SnSb2Te4 in R3m by r2SCAN+rVV10 → V/N 33 Å3/atom; vs experiment: SnSb2Te4 (R-3m): volume 31.94 Å³/atom (diffraction)
barium magnesium molybdenum oxide Ba2MgMoO6 in R-3m by r2SCAN+rVV10 → formation energy -2.9 eV per atom
high-pressure orthorhombic FeP4 by r2SCAN meta-GGA → V/N 14 Å3/atom; vs experiment: volume 14.13 Å³/atom (diffraction)
Nd2N3 in I-43d by r2SCAN+rVV10 → V/N 14 Å3/atom
strontium nickel rhodium oxide Sr2NiRhO6 in P2_1/c by r2SCAN meta-GGA → mass density 6.06 g/cm3, formation energy ΔE_cp relative to the most competing phases 53 meV/atom, atomisation energy per atom 4.91 eV per atom
Cs2AuSF in Cmcm by HSE06 hybrid DFT → formation energy -1.6 eV per atom
Tl2AgBiF6 in P21/c by r2SCAN meta-GGA → mass density 7.35 g/cm3, formation energy ΔE_cp relative to the most competing phases 61 meV/atom, atomisation energy per atom 3.46 eV per atom
LiAgTe2F10 in P-1 by DD-r2SCANH with spin-orbit coupling → calculated energy gap 8.0 eV
Fe3Ge in Pm-3m, double counting: fixed, kelvin: 600 by PBEsol+DMFT at 600 K with a fixed double counting, paramagnetic → energy gap from paramagnetic DMFT 0.0 eV, m*/m_band (DMFT) 4.5, γ_DMFT per f.u. 134.5 mJ/(mol K²), max. long-lived local moment m_z (DMFT, PM phase) 1.7 Bohr magnetons, largest DMFT instantaneous local moment m_inst along the spin quantisation axis 2.30 Bohr magnetons
Ru2SiTe4 in Fd-3m by HSE06 hybrid DFT → calculated energy gap 0.0 eV
yttrium magnesium phosphide Y4MgP3 in P6_3/mmc by r2SCAN meta-GGA → net magnetization 0.1 μB/atom
Ho-Hg-Cd compound HoHgCd in Immm by r2SCAN meta-GGA (remark: 4f moments left out; the magnetic order is undecided) → maximum local magnetic moment 0.08 Bohr magnetons, magnetization 0.02 T, unsigned degree of spin polarisation at E_F 14 %, magnetic energy difference ΔE = E_other − E_FM (lowest-energy other order) 1 meV per magnetic atom
HeNiF3 in Fm-3m by r2SCAN+U → V/N 10 Å3/atom
NaLaGe in P-62m by r2SCAN meta-GGA → formation energy -0.6 eV per atom
tungsten nickel boride W2NiB2 in Immm by DFT (PBE) → mass density 14.28 g/cm3, formation energy ΔE_cp relative to the most competing phases -33 meV/atom, atomisation energy per atom 7.25 eV per atom, total DOS at the Fermi energy 0.32 per eV per atom
scandium chromium aluminum carbide Sc2Cr4Al3C3 in C2/m by r2SCAN meta-GGA → compression modulus 141 GPa
MnGeO3 in C2/m, double counting: following, kelvin: 600 by PBEsol+DMFT at 600 K, paramagnetic → paramagnetic DFT+DMFT gap 2.9 eV, max. long-lived local moment m_z (DMFT, PM phase) 4.8 Bohr magnetons, largest DMFT instantaneous local moment m_inst along the spin quantisation axis 4.84 Bohr magnetons
Eu-Hg-Sn compound EuHgSn in P6_3mc by r2SCAN meta-GGA → V/N 28 Å3/atom
niobium rhenium boride Nb2ReB2 in P4/mbm by r2SCAN meta-GGA → V/N 12 Å3/atom
vanadium oxide VO in C2/m by r2SCAN+U → maximum local magnetic moment 1.85 Bohr magnetons, unsigned degree of spin polarisation at E_F 0.0 %
Zr2CS MAX phase by DFT (PBE) → compression modulus 167 GPa; vs experiment: bulk modulus 186 GPa (MAX phase)
cubic perovskite TlMnCl3 by r2SCAN meta-GGA → compression modulus 39 GPa
PbNdO2I in Cmcm by DFT (PBE) (remark: 4f moments left out) → net magnetization 0.0 μB/atom
lithium strontium nitride Li4SrN2 in I4_1/amd by r2SCAN meta-GGA → energy liberated on incorporation of O2 10.01 eV per molecule, first-step gravimetric O2 capacity 22.3 %